Calculated properties

Compound & Space group & Case & experiment & Method & Remark & Result \\
\hline
Pt$_4$Pd & R$\bar{3}$m, no. 166 & +1.6% (0001) biaxial strain, out-of-plane dimension fixed & - & DFT (PBE) & - & mean distance to the nearest neighbour 2.813 Å; shortest distance from Pd to its first shell of neighbours 2.810 Å; longest distance from Pd to its first shell of neighbours 2.842 Å \\
Co$_2$NiSi$_6$ & I4/mmm, no. 139 & under biaxial strain of -2.4% in the (001) plane & - & PET-OMat-S (machine-learned potential) & - & lowest optical phonon at the zone centre (negative if imaginary) 148.2 cm⁻¹ \\
Pb$_2$TiSnO$_6$ & P4mm, no. 99 & under uniaxial strain of -3.6% in the [001] direction, other dimensions fixed & - & DFT-LDA & - & mean electron effective mass 0.43 electron masses \\
rutile MgF$_2$ & - & under biaxial strain of +2% in the (001) plane & unstrained MgF2 (rutile, P42/mnm): highest zone-centre phonon = 511.2 cm⁻¹ (single crystal, 300 K, Raman spectroscopy) & DFT (PBE) & without LO-TO splitting & highest zone-center phonon frequency 469 cm⁻¹ \\
SrSe$_2$ & I4/mcm, no. 140 & - & - & SevenNet-0 (machine-learned potential) & - & bulk modulus 38 GPa \\
Mo$_2$CoCu & Pmm2, no. 25 & pressure: 8 GPa & - & RPBE & - & volume 13.1 Å³ per atom \\
YSc$_2$InN$_4$ & I$\bar{4}$m2, no. 119 & uniaxial strain ∥ [001]: -3% & - & DFT (PBEsol) & - & mean transverse strain 0.826 % \\
ScPb2BiO6 & Amm2 & on the lattice of ScPb2TaO6 & - & WC & doubtful: the gap is so narrow that the bands may be crossed or inverted & computed smallest direct gap 0.081 eV \\